WMoO6, sheet, -1.5% biaxial strain in its plane by LAK (remark: doubtful) -> electron affinity χ 7.77 eV
W2Mo2SSe7 in Pm, +4.5% biaxial strain in the (001) plane by GFN1-xTB (tight binding) -> directional harmonic mean hole mass ⟨1/mh*⟩⁻¹ 0.550 m₀, E(ε) − E(0) 40.42 meV atom⁻¹, average in-plane stress (tensile positive) 7.034 GPa
trigonal MnFePtNi9 intermetallic in P3m1 by DFT-PBE -> magnetic moment per atom 1.00 Bohr magnetons per atom
BiO2 in P42/mnm by DFT-PBEsol -> average volume per atom 15.3 Å3/atom [experimental value: BiO2 (P21/m): volume 23.80 Å³/atom (298 K, diffraction)]
triclinic arsenic trisulfide in P-1 by PBE+D3(BJ) -> CBM effective mass 0.62 m₀
monoclinic iron nickel phosphide Fe3NiP4 in Pm by DFT (LDA) -> electronic DOS in a window of about ±0.2 eV centered on the Fermi energy 0.372 states/eV per atom
orthorhombic Fe2PtNi intermetallic in Pmmm, [010] axis strained uniaxially by -1.2% by DFT-PBEsol -> length of lattice vector a 2.619 Å, b-axis length 3.574 Å, c-axis length 5.171 Å, ρ_calc 12.54 g/cm³, average nearest-neighbor distance 2.478 Å, shortest Pt nearest-neighbour distance 2.586 Å
HfSi in Cmmm by revPBE -> electronic DOS in a window of about ±0.2 eV centered on the Fermi energy 0.467 states/eV per atom, Fermi velocity averaged over the Fermi surface 5.015 10⁵ m/s
cubic strontium titanate in Pm-3m, (001) biaxial strain, ε = +2.4% by DFT-PBEsol -> lowest optical phonon frequency at Γ (imaginary shown as negative) -207.6 cm^-1, average electronic part of the relative permittivity 6.361 [experimental value: unstrained SrTiO3 (Pm-3m): electronic permittivity 6.2 (square of refractive index)]
kyanite (Al2SiO5), [001] axis strained uniaxially by -1.5% by DFT (r2SCAN) -> directional harmonic mean hole mass ⟨1/mh*⟩⁻¹ 2.469 m₀, E(ε) − E(0) 2.297 meV atom⁻¹, uniaxial stress (tension positive) -5.000 GPa
Ag2Li2Cl3Br in Pmm2 by DFT-PBE -> CBM effective mass 0.37 m₀
monoclinic lead diselenite in P2_1/c, [010] axis strained uniaxially by -0.5% by r²SCAN+rVV10 -> directional harmonic mean hole mass ⟨1/mh*⟩⁻¹ 1.520 m₀
CoPd in Pm-3m by DFT-PBEsol -> electronic DOS in a window of about ±0.2 eV centered on the Fermi energy 1.608 states/eV per atom, Fermi velocity averaged over the Fermi surface 2.380 10⁵ m/s, spin polarization P close to the Fermi level -86.96 %, highest spin moment of any atom 1.943 Bohr magnetons [experimental value: CoPd (phase not stated): ordered moment 1.97 μB (for Co, neutron diffraction)]
GeSc2Se2Te2 in R3m, +3% biaxial strain in the (0001) plane by DFT (r2SCAN) -> electronic DOS in a window of about ±0.2 eV centered on the Fermi energy 0.229 states/eV per atom
cubic nickel aluminate in Fd-3m, [110] axis strained uniaxially by -0.75% by DFT-PBEsol (remark: doubtful) -> electronic DOS in a window of about ±0.4 eV centered on the Fermi energy 0.413 states/eV per atom, spin polarization P close to the Fermi level -99.87 %
Ag2CrSnO5 in P1 by PBE+U -> formation enthalpy -1.29 eV/atom
ZrCo2Sn in Fm-3m, on the lattice of TiCo2Sn by DFT-PBEsol -> average nearest-neighbor distance 2.600 Å, ⟨d⟩ from the Zr site to its 8 NNs 2.600 Å
monoclinic lead tin sulfide PbSnS2 in Cm, (010) biaxial strain, ε = -3% by PET-MAD-S 1.6 (machine-learned potential) -> E(ε) − E(0) 12.54 meV atom⁻¹, average in-plane stress (tensile positive) -2.855 GPa
trigonal ordered InAs0.5P0.5 in P3m1, (0001)-plane biaxial strain: +2%, cell clamped out of plane by DFT (r2SCAN) -> E(ε) − E(0) 9.724 meV atom⁻¹, average in-plane stress (tensile positive) 2.780 GPa
RuPtO4 in Cmmm by SevenNet-l3i5 (machine-learned potential) -> formation enthalpy -0.79 eV/atom
rhombohedral LiAgTaNbO6 in R3 by SCAN (remark: doubtful) -> directional harmonic mean hole mass ⟨1/mh*⟩⁻¹ 1.942 m₀
tetragonal barium oxide in P4/nmm by r²SCAN+rVV10 -> average volume per atom 20.5 Å3/atom
tetragonal sodium mercury scandium telluride NaHgSc2Te4 in P4/mmm by DFT-PBE -> formation enthalpy -0.80 eV/atom
trigonal SnSi5C6 in P3m1 by PET-MAD-S 1.6 (machine-learned potential) -> formation enthalpy -0.06 eV/atom